Simulation summary

| compound | symmetry | case | theory | remark | ΔE_f [eV per atom] | measured |
|---|---|---|---|---|---|---|
| HgPb2SnSeTe3 | Pm | - | DFT (PBEsol) | - | -0.28 | - |
| orthorhombic zinc silicon nitride | Pna21 | - | DFT (LDA) | doubtful: it includes the strain energy of another functional's geometry | -1.30 | - |
| SnZrSe4 | P2/m | nanosheet, 1-layer | PBE+D3(BJ) | - | -0.69 | - |
| Mo3WN2 | Imm2 | - | PET-OMAD-S (machine-learned potential) | - | -0.38 | - |
| Y8Cl7F | - | nanosheet | SevenNet-0 (machine-learned potential) | - | -1.69 | - |
| Bi5SrBaSb | P4/mmm | - | DFT (PBE) | - | -0.53 | - |
| MoTiN2 | P-3m1 | - | AM05 | doubtful: it includes the strain energy of another functional's geometry | -1.30 | - |
| CaCu5-type LaCu5 | P6/mmm | - | DFT (LDA) | - | -0.13 | formation enthalpy = -75.7 kJ/mol, or -0.131 eV/atom (298 K) |
| Sr2F3Cl | R3m | - | PBE+D3(BJ) | doubtful: it includes the strain energy of another functional's geometry | -3.62 | - |
| VScSi2 | Pmc21 | - | DFT (LDA) | doubtful: it includes the strain energy of another functional's geometry | -0.63 | - |
| Ag3Li2Cd | P-3m1 | - | DFT (LDA) | - | -0.22 | - |
| Ga3InSe4 | Pm | - | PET-OMat-S+D3(BJ) (machine-learned potential) | - | -0.53 | - |
| HgZnPd6 | P-6m2 | - | MS2 | doubtful: it includes the strain energy of another functional's geometry | -0.19 | - |
| ZnCdMg2O4 | C2/m | - | MACE-MPA-0 (machine-learned potential) | - | -2.02 | - |
| Al2NiRu | P4/mmm | - | RPBE | doubtful: it includes the strain energy of another functional's geometry | -0.65 | - |
| Bi2Sb2STe3Se2 | Pm | - | PBE+D3(BJ) | - | -0.25 | - |
| MoSi3C4 | P3m1 | - | DFT (PBEsol) | - | 0.01 | - |
| RuGeS | Pmn21 | - | DFT (PBE) | - | -0.41 | - |
| Ti3O2 | R-3c | - | DFT (PBEsol) | - | -2.24 | - |
| Sb4S3Te3 | P21/m | - | DFT (r2SCAN) | doubtful: it includes the strain energy of another functional's geometry | -0.18 | - |
| InBTeF4 | F-43m | - | PET-MAD-S 1.6 (machine-learned potential) | - | -2.15 | - |
| SnGeTe2 | Pmn21 | - | rev-vdW-DF2 | - | -0.16 | - |
| Al5SbP2As2 | P1 | - | PET-MAD-S 1.6 (machine-learned potential) | - | -0.56 | - |
| Tl2SeS | Ima2 | - | optB86b-vdW | doubtful: it includes the strain energy of another functional's geometry | -0.28 | - |
| Sn2In3 | C2/m | - | PET-OMAD-S (machine-learned potential) | doubtful: it relaxed to a cell whose proportions differ from the given one's by over 8% | 0.00 | - |
| La2CeIr9 | R3m | - | DFT (LDA) | - | -0.51 | - |
| Mg2CdAg3 | P-3m1 | - | optB88-vdW | doubtful: it includes the strain energy of another functional's geometry | -0.22 | - |
| In9Mg2La | P-3m1 | - | PET-OMAD-S (machine-learned potential) | - | -0.18 | - |
| ZnMgSe2 | P3m1 | - | DFT (PBEsol) | - | -0.92 | - |
| Al2Au2EuK | Cm | - | DFT (PBE) | - | -0.37 | - |
| WNbS4 | Pm | nanosheet, 1-layer | PET-MAD-S 1.6 (machine-learned potential) | doubtful: it includes the strain energy of another functional's geometry | -1.07 | - |
| NiAs-type chromium antimonide | P63/mmc | - | DFT (PBE) | doubtful: it includes the strain energy of another functional's geometry | 0.12 | formation enthalpy = -6 kJ/mol (give or take 0.028, at 298 K, by direct synthesis calorimetry) |